compound	space group	system	functional	remark	theoretical electronic band gap [eV]	measured
In3Hg2CdSb3S3	Cm	-	HSE06	doubtful: the k-mesh, or the interpolation on it, may be too coarse	0.4	-
In3GaSe2S2	R3m	+1% biaxial strain in the (0001) plane	rVV10	-	0.2	-
ordered Al0.5Sc0.5N	P-4m2	-	HSE06	-	3.4	-
Zn2CdHgS3Se	Pm	+1.2% biaxial strain in the (001) plane	RS-DDH	-	1.6	-
BeO	P42/mnm	at 10 GPa	HSE06	-	9.5	BeO (P63mc) at ambient pressure: band gap = 10.59 eV (ground-state structure, not zinc-blende)
zinc-blende ZnS	-	(110) plane strained biaxially by +1%	AM05	-	2.0	unstrained ZnS (zincblende, F-43m): band gap = 3.66 eV (300 K, direct)
ordered Ga0.6Al0.4As0.2Sb0.8	Imm2	+0.75% [010] uniaxial strain	HSE06	-	0.9	-
Mg2RaS2O	Immm	-	HSE06	-	3.2	-
BaZnOS	Cmcm	-	DSH	-	4.1	band gap = 3.9 eV (powder, diffuse reflectance)
Ga3Pd2Sc3Si	P-62m	keeping the Sc3Pd2Al3Si lattice	HSE06	-	0.0	-
magnesium aluminate spinel	Fd-3m	+2.4% [111] uniaxial strain	HSE06	-	6.9	-
MoHfSe4	C2/m	-	PBEsol+SOC	-	0.0	-
AlAsO4 (aluminum arsenate)	P21	-	HISS+SOC	-	7.6	-
HfZr2TiO8	I-42m	-	HSEsol	-	5.2	-
LuYNaF7	Amm2	-	HSE06	-	8.1	-
MgZn3Se3Te	P3m1	-	LDA	-	0.4	-